Simulation summary

Within HSE06, BaPt$_{3}$P$_{2}$ (#12) is found to have a theoretical smallest direct gap of 0.24 eV.

When Mn4Ta2O9 (P-3c1) is measured, the density is 6.81 g/cm³ (hexagonal, Mn4Nb2O9 type, X-ray density). Within r²SCAN+U, Mn4Ta2O9 (P-3c1) is found to have a mass density of 6.84 g/cm^3.

Within r²SCAN, the neutral point defect $\mathrm{V_{O}}$ in CsAlGeO$_{4}$ (#28) is found to have a change in total cell magnetization due to one vacancy of 0.00 μ_B.

As measured, FePd3 (Cu3Au type, Pm-3m) has a saturation moment per atom of 1.09 μB (0 K, ordered state). FePd$_{3}$ (#123) was studied in r²SCAN (remark: the magnetic order is undecided), where its net spin moment equals 0.0 μB/atom.

Within r²SCAN, Ir2ZnGe2 (P-4c2) is found to have a mass density of 12.74 g/cm^3, a signed distance to the hull of all other phases (positive above) of 46 meV atom⁻¹ and a cohesive energy of the solid of 4.97 eV/atom.

Ba5Ge5N2 (Imm2) was studied in r²SCAN+rVV10, where its G-modulus equals 23 GPa and its Young's modulus E equals 58 GPa.

Ba$_{8}$Ga$_{4}$HfTiTe$_{2}$O$_{24}$ (#12) was studied in DD-r²SCANH with spin-orbit coupling, where its theoretical bandgap equals 3.7 eV.

Within PBEsol, TaRh$_{4}$In$_{3}$ (#59) is found to have a mass density of 12.11 g/cm^3 and an electronic density of states at the Fermi level N(E$_{F}$) of 0.38 per eV per atom.

ordered In$_{0.5}$Al$_{1.5}$Te$_{3}$ (10$\bar{1}$2) (#145) was studied in r²SCAN+rVV10, where its surface formation energy equals 0.5 J/m^2.

Within r²SCAN+rVV10, a neutral Te vacancy in Cs5LaBi4Te10 (C2/m) is found to have a change in total cell magnetization due to one vacancy of 0.00 μ_B.

The (110) surface of Al4SiAs2Te (I-4) was studied in r²SCAN (remark: on (110), N next to Al, H to Si), where its final-state energy for NH$_{3}$ dissociation onto adjacent sites (r2SCAN) equals -1.66 eV.

Sn$_{2}$WO$_{5}$ (#63) was studied in PBEsol, where its net spin moment equals 0.0 μB/atom.

Within LDA, HfAuIn (#216) is found to have a bulk modulus B of 136 GPa.

Ag$_{37}$Bi$_{2}$ (#147) was studied in r²SCAN, where its E$_{f}$ equals 0.0 eV/atom.

BeGa23Nb5PO48 (Cm) was studied in r²SCAN (remark: or more), where its hole effective mass in the heaviest direction equals 50 m_0.

Within RPBE, MnRuIrSn (110) (#216) is found to have a DFT (RPBE) adsorption energy for N* of -0.21 eV, a DFT (RPBE) adsorption energy for O* of 0.23 eV and a DFT-RPBE ΔΔE_ads(N − O) of -0.44 eV.

Within r²SCAN, Hf$_{4}$ZnN$_{2}$ (130) (#63) is found to have a surface formation energy of 1.9 J/m^2.

Y2V2O7 (Fd-3m) was studied in r²SCAN+U, where its G-modulus equals 97 GPa and its Young's modulus E equals 253 GPa.

The (100) surface of BaSrGaSbO6 (F-43m) (against: water) was studied in band alignment (HSE06, as a correction to r²SCAN+rVV10) (remark: from the mean of two faces 2.4 eV apart; about 1.9 eV less on a face of like energy), where its CBM energy above the H⁺/H₂ level at pH 7 (HSE06) equals 0.84 eV.

In2SnO5 (Cmcm) was studied in an optimally tuned hybrid (PBE-based, with a spin-orbit correction), where its theoretical E$_{g}$,dir − E$_{g}$,fund (OT hybrid functional) equals 0.11 eV.

Within r²SCAN, KYPt$_{4}$ (#216) is found to have a net spin moment of 0.0 μB/atom.

Within an estimate of Ce³⁺'s light (PBEsol ΔSCF and a learned potential's force constants), CaGd2Mg2Si3O12 (I41/acd) is found to have an estimated Stokes shift for trivalent cerium of 0.27 eV and an est. emission FWHM per band (Ce³⁺ doublet, 300 K) of 225 meV.

Within the study of adsorption in HSE06 (starting from r²SCAN+rVV10's structures), MgAlSbTe (11$\bar{2}$0) (#156) (slab: large) is found to have a H adsorption energy (HSE06) of 0.50 eV.

Within r²SCAN, Cs$_{2}$PoTeO$_{6}$ (#225) is found to have an E$_{b}$ (hydrogenic donor) of 0.080 meV, a donor Bohr radius of 397.0 Å and a static permittivity ε$_{s}$ in the screened Coulomb potential of a point charge of 236.7.